LaSb in P4/mmm by hybrid DFT (HSE06) (remark: doubtful: it includes the strain energy of another functional's geometry) -> ΔH_f -1.18 eV per atom [expt.: LaSb (Fm-3m): formation enthalpy = -1.353 eV/atom (300 K, direct-reaction isoperibol calorimetry)]
orthorhombic TiNb3Ga4 in #25, +3% biaxial strain in the (001) plane, other dimensions held by r2SCAN+SOC -> theoretical band gap 0.00 eV